r2SCAN meta-GGA gives WGe (P213) a formation energy of 0.17 eV/atom.
HSE06 hybrid DFT gives SrO2 (strontium dioxide) (Immm) a computed least direct gap of 4.33 eV and a computed band gap with spin-orbit coupling of 4.19 eV.
r2SCAN meta-GGA predicts that LaMgNaO6W (C2/m) has a volume of 12.0 Å³/atom. Experimentally, it has a volume of 12.05 Å³/atom (diffraction).
r2SCAN meta-GGA predicts that the (001) surface of Gd2Te4O11 (C2/c) (remark: with the H2O split) has an adsorption energy of H2O on a metal or metalloid ion of -0.62 eV.
r2SCAN meta-GGA gives BiK3O4 (P2/c) a formation energy of -1.43 eV/atom.
r2SCAN+rVV10 predicts that Sc4CSb2 (I4/mmm) has a computed band gap of 0.00 eV.
r2SCAN meta-GGA predicts that Ca7GeO32Sr24 (R3m) has a volume of 16.5 Å³/atom.
r2SCAN meta-GGA predicts that the MgO3V(111) surface (Cmcm) has an adsorption energy of H on an anion of 0.19 eV.